TiAsSe (space group #129) by r2SCAN+rVV10 -> volume per atom 17.6 A^3/atom
Rb<sub>2</sub>MnBr<sub>5</sub> (space group #123) by r2SCAN+U -> volume per atom 35.5 A^3/atom
K2Te5 (space group Cmce) by r2SCAN+rVV10 -> volume per atom 36.8 A^3/atom
KCrO<sub>2</sub>Cl<sub>2</sub> (space group #2) by r²SCAN -> volume per atom 24.0 A^3/atom
magnesium orthogermanate (space group #227) by PBE -> volume per atom 10.4 A^3/atom [expt.: volume = 10.01 Å³/atom (diffraction)]
FeNiB2 (space group Pmn21) by r²SCAN -> volume per atom 8.0 A^3/atom
LuOBr (space group P4/nmm) by PBE -> volume per atom 22.7 A^3/atom [expt.: volume = 19.73 Å³/atom (293 K, diffraction)]
Rb<sub>2</sub>Pd<sub>7</sub>As<sub>4</sub> (space group #166) by r²SCAN -> volume per atom 21.3 A^3/atom
CuPuO<sub>2</sub>(OH)<sub>4</sub>·2H<sub>2</sub>O (space group #1) by r2SCAN+rVV10 -> volume per atom 8.3 A^3/atom
NaLiTe (space group P63/mmc) by r²SCAN -> volume per atom 24.9 A^3/atom [expt.: NaLiTe (Pnma): volume = 25.07 Å³/atom (diffraction)]
MoRuB (space group #189) by r²SCAN -> volume per atom 11.7 A^3/atom
CoNbO4 (space group P-421m) by r2SCAN+U -> volume per atom 10.2 A^3/atom [expt.: CoNbO4 (C2/m): volume = 11.76 Å³/atom (diffraction)]
Rb<sub>2</sub>HgGePo<sub>4</sub> (space group #121) by r2SCAN+rVV10 -> volume per atom 37.0 A^3/atom
BaSeO3 (space group P21/m) by HSE06 -> volume per atom 17.7 A^3/atom
BaSr<sub>2</sub>V<sub>2</sub>O<sub>8</sub> (space group #166) by PBE -> volume per atom 15.0 A^3/atom
SrMgGe (space group #62) by PBE -> volume per atom 26.2 A^3/atom